crystal	space group	theory	cell volume per atom [Å3/atom]	lab value
potassium silver trifluoride (KAgF$_3$)	Pm$\bar{3}$m	r2SCAN meta-GGA	16.1	KAgF3 (Cmmm): volume = 16.10 Å³/atom (diffraction)
diboron trioxide-II	-	r2SCAN+rVV10	7.4	B2O3 (P3121): volume = 9.05 Å³/atom (diffraction)
ScFe$_4$P$_{12}$	Im$\bar{3}$	r2SCAN meta-GGA	13.5	-
MgTiN$_2$	R$\bar{3}$m	r2SCAN meta-GGA	9.8	-
MgV$_2$F$_6$	P$\bar{3}$1m	r2SCAN+U	11.6	-
Sr$_3$MgPbSn	Pmc2$_1$	HSE06 hybrid DFT	34.4	-
K$_2$AgH$_3$	Cmce	r2SCAN meta-GGA	18.6	-
CoMn7O12	C2/c	r2SCAN+U	10.5	-